Calculations on UCu2P2 [P-3m1] (+0.75% biaxial strain in the (10-10) plane) with HSE yield a density of states within about 0.2 eV of the Fermi level of 0.025 states/eV per atom, a spin polarisation near the Fermi level of 99.19 % and a largest spin moment on one atom of 1.848 μB. Experimentally, unstrained UCu2P2 (P-3m1) has an ordered moment of 2 μB (for U).
With HSE, we obtain for RhCu2Al3 [P-3m1, no. 164] a density of states within about 0.2 eV of the Fermi level of 0.171 states/eV per atom.
Calculations on Y4CoCuS2 [Amm2, no. 38] (+3% (001) biaxial strain) with r²SCAN yield a density of states within about 0.2 eV of the Fermi level of 0.628 states/eV per atom, an energy relative to the unstrained cell of 17.99 meV/atom and a mean in-plane stress, positive in tension of 4.333 GPa.
With HSE, we obtain for delta-Al3Ni2 [P-3m1, no. 164] a density of states within about 0.2 eV of the Fermi level of 0.203 states/eV per atom.